Computed values

At the HSE06@PBE level, ordered Ge1.5Si1.5N4 in P-6, hexagonal (+2% axial strain along [0001] at fixed cross-section) shows a calculated E_gap of 4.11 eV.

Experiment gives unstrained ZnS (2H, P63mc) a band gap of 3.91 eV (2 K, gap at Gamma). According to PBEsol, wurtzite zinc sulfide in P6_3mc, hexagonal (ε_[11-20] = -2.4%, uniaxial) has a calculated E_gap of 2.07 eV.

According to PBE0@PBE, a nanosheet of BiSb3S6 (uniaxial strain εyy = +0.5%, y in-plane and ⊥ shortest lattice vector) has a calculated E_gap of 2.97 eV.

According to LDA, a nanosheet of ordered Zn0.75Cd0.25Br2 (in the Zn3CoBr8 lattice) has a calculated E_gap of 3.26 eV.

At the BLYP level, In3GaNAs3 in R3m shows a calculated E_gap of 0.00 eV.

According to PBE, Ti5SnC6 in C2/m, monoclinic has a calculated E_gap of 0.00 eV.

According to PBE+D3(BJ), TaWS2Te2 in P-6m2, hexagonal has a calculated E_gap of 0.00 eV.

At the HSE06@PBE level, a nanosheet of WSSe (uniaxially strained by +4% along a shortest lattice vector) shows a calculated E_gap of 1.90 eV.

According to PBEsol, Th2Sn in I4/mcm, tetragonal has a calculated E_gap of 0.00 eV.

According to LDA, ScBiO3 in P6_3/mmc, hexagonal has a calculated E_gap of 1.81 eV.

At the PBE0 level, GaAl2Sb3 in I-4m2, tetragonal (ε_[001] = -0.5%, uniaxial) shows a calculated E_gap of 2.01 eV.

According to PBE, AuCuV2Te4 in P-6m2, hexagonal (pressurized to 15 GPa) has a calculated E_gap of 0.00 eV.

According to GLLB-SC, SnGeSi2O8 in P1, triclinic (+1.5% isotropic strain within the (001) plane) has a calculated E_gap of 5.94 eV.

According to r2SCAN, NiAgSn2Al2 in P-6m2, hexagonal (in the SbAgSn2Al2 lattice) has a calculated E_gap of 0.00 eV.

Measurements on unstrained CaTiO3 (orthorhombic perovskite, Pnma) find a band gap of 3.62 eV (powder, 300 K, UV-vis diffuse reflectance). According to PBE, calcium titanate in Pm-3m, cubic (in the CaSnO3 lattice) has a calculated E_gap of 1.65 eV.

At the LDA level, Ta2VSi6 in C222, orthorhombic (+3% biaxial strain parallel to (001), zero out-of-plane strain) shows a calculated E_gap of 0.00 eV.

According to HSE06, Ga5BN4Sb2 in P3m1, trigonal has a calculated E_gap of 0.00 eV.

In the lab, Mg0.5Zn0.5O (alloy) shows a band gap of 4.5 eV (film). At the HSE06@PBE level, MgZnO2 in P4mm (+0.75% uniaxial strain along [001]) shows a calculated E_gap of 3.73 eV.

At the TPSS level, Ge4SSe7 in C2 shows a calculated E_gap of 1.86 eV.

At the r2SCAN+D3(BJ) level, GaBN2 in Pmm2, orthorhombic shows a calculated E_gap of 2.35 eV.

At the HSE06 level, a nanosheet of VCrCl6 (remark: doubtful: the run may have ended in a false, metastable or unconverged electronic or spin state) shows a calculated E_gap of 0.00 eV.

According to HSE06, hexagonal NiSe in P63/mmc (at 3 GPa) has a calculated E_gap of 0.00 eV.

Measurements on AlCu (C2/m) find a band gap of 0 eV (metallic, no gap). According to r2SCAN+D4, eta2-AlCu in C2/m has a calculated E_gap of 0.00 eV.

At the PBE level, wurtzite H4NF (+6.75% shear, axes [1-100] and [0001]) shows a calculated E_gap of 5.95 eV.

Experiment gives MoSSe (P3m1) an optical gap of 1.68 eV (film, 1 layer, photoluminescence). At the GW (G₀W₀@PBEsol) level, 3R-MoSSe in R3m, rhombohedral shows a calculated E_gap of 0.96 eV.

At the PBE0@PBE level, ordered Sn0.75Ge0.25O2 in Pmmm, orthorhombic shows a calculated E_gap of 3.30 eV.

According to PBE0@PBE, cesium dichloroiodide in R-3m, rhombohedral (+1.5% shear, axes [0001] and [1-100]) has a calculated E_gap of 4.05 eV.

At the HSEsol level, Ba2TiSnO6 in P4/mmm (+2.4% uniaxial strain along [001]) shows a calculated E_gap of 2.95 eV.

At the PBEsol level, SnSi3 in P-4m2 (remark: doubtful: the gap is so narrow that the bands may be crossed or inverted) shows a calculated E_gap of 0.09 eV.

According to PBE, LaScIn6 in P4/mmm, tetragonal has a calculated E_gap of 0.00 eV.

According to PBE0@PBE, a nanosheet of ordered W0.5Mo0.5S2 has a calculated E_gap of 2.97 eV.

At the revTPSS level, VNbCN in P4/mmm, tetragonal (+2.4% isotropic strain within the (001) plane) shows a calculated E_gap of 0.00 eV.